Simulation summary

crystal, space group, system, theory, remark, result, measured
IrNi2, Cmcm, -, r2SCAN, -, maximum magnetic moment on an individual atom 0.90 μ_B; net magnetization 0.82 T; absolute spin polarisation at the Fermi level 35 %; E(lowest non-FM order) − E(FM) 47 meV per magnetic atom, -
Th4N5H(001) surface, P2/m, -, r2SCAN, "on (001), N next to Th, H to N and Th", "E_a(NH3* dissociation, r2SCAN) 0.29 eV; NH3 dissociation TS energy (r2SCAN) -0.38 eV", -
Ta3Co20B6, Fm-3m, -, r2SCAN, -, volume per atom 10 Å^3/atom, -
RbTl2BiSe3, P213, (201) surface, r²SCAN+rVV10, -, E_surf 0.4 J/m2, -
Cs3Ta2As4O12Cl, P-3, -, r2SCAN, -, volume per atom 21 Å^3/atom, -
SrAuAl, P-6m2, (10-12) surface, r2SCAN, -, E_surf 0.8 J/m2, -
ordered Sb2Te0.5Se2.5, P2/m, elements: metals, r²SCAN+rVV10, -, formation energy E_f of the most favorable swap defect between two different elements 1.32 eV, -
Nb2Zr2KGe2O(001) surface, P4/nmm, -, r2SCAN, -, E_surf 0.2 J/m2, -
In2SrS4, I422, Cd incorporated on the In sublattice, "the study of a defect (r²SCAN+rVV10, against HSE06's band edges, with one trapped carrier's self-interaction removed)", -, mid-gap defect formation energy in the most favourable chemical-potential limit 0.73 eV, -
Be4MgSe2S3, Cmc2_1, -, r²SCAN+rVV10, -, shear elastic modulus 47 GPa; Young's modulus 118 GPa, -
PdNb8Si2Sb4, I-42m, -, r2SCAN, -, E_f -0.5 eV per atom, -
Ag24Li8Po5, P-3, -, r2SCAN, -, volume per atom 21 Å^3/atom, -
AlZn2SiPSe4, C222, -, r2SCAN, -, magnetization M 0.0 Bohr magnetons per atom, -
Li2CdSiSe4, Pmn21, -, an optimally tuned hybrid (PBE-based), -, optimally tuned α_SR 37.2 %; spread Ω of the Wannier function used in the optimal tuning 2.15 Å², -
Ti2InOTe2, P4/mmm, -, r2SCAN, -, volume per atom 23 Å^3/atom, -
BeSiN2, Pca2_1, -, r2SCAN, -, splitting between the lowest and next conduction bands at the conduction band minimum 0.78 eV; smallest energy separation to the next band among states near the valence band maximum 0.00 eV; smallest principal effective mass of holes 1.40 m_e; m_h* along the heaviest direction 2.46 m_e; splitting between the spin-up and spin-down valence band maxima 0.00 eV; separation ΔE between the top valence band and the next lower band at the hole band edge 0.02 eV, -
GaSeI, Pca21, -, r²SCAN+rVV10, -, crystal density 4.78 g/cc; E_compound − E_competing phases -17 meV/atom; cohesive energy per atom 3.04 eV per atom, GaSeI (phase not stated): density 4.23 g/cm³
Bi6Sn9OSe2, Cm, -, r2SCAN, -, magnetization M 0.0 Bohr magnetons per atom, -
alpha-InCl, P2_13, -, HSE06, -, calculated min. direct gap 2.62 eV, -
ZnCl2, P-3m1, -, HSE06+D3, -, E_f -1.3 eV per atom, ZnCl2 (Pna21): formation enthalpy -415.1 kJ/mol (at 298 K)
ordered Zr1.5Ti1.5W2Se8.5S1.5, P3, -, r²SCAN+rVV10, -, volume per atom 23 Å^3/atom, -
RuZrRhScTe2, R3m, -, PBEsol, -, crystal density 8.15 g/cc; E_compound − E_competing phases 9 meV/atom, -
TiMnN2, P-3m1, "neutral N monovacancy, N-rich limit", r2SCAN, -, formation energy 0.8 eV, -
Co2Ni7O10, P-1, -, r²SCAN+U, -, shear elastic modulus 103 GPa; Young's modulus 263 GPa, -
Ru8Bi2BaO24, R-3, -, r²SCAN+rVV10, -, exfoliation energy 23.2 meV/Å², -
omeiite (OsAs2), Pnnm, -, HSE06, -, calculated E_g 1.3 eV, "optical gap 0.9 eV (at 300 K, by optical reflection, on a polycrystal)"
WZrC2, R-3m, -, r2SCAN, -, B_0 306 GPa, -
Ti2ScLiO6(01-15) surface, R3, -, r2SCAN, -, E_surf 1.2 J/m2, -
CaGe2O5, P-1, -, HSE06, -, calculated min. direct gap 4.64 eV; calculated fundamental gap including spin–orbit effects 4.61 eV; crystal density 4.82 g/cc; E_compound − E_competing phases 3 meV/atom, CaGe2O5 (phase not stated): density 4.86 g/cm³
Mg3Ge2O9H4, P31m, -, r²SCAN+rVV10, -, shear elastic modulus 27 GPa; Young's modulus 72 GPa, -
Cu6KO8, Pmmm, -, r2SCAN, -, E_f -0.8 eV per atom, -
Ba4GeP4, P-43n, -, r²SCAN+rVV10, -, crystal density 4.41 g/cc; E_compound − E_competing phases -5 meV/atom; cohesive energy per atom 4.17 eV per atom, -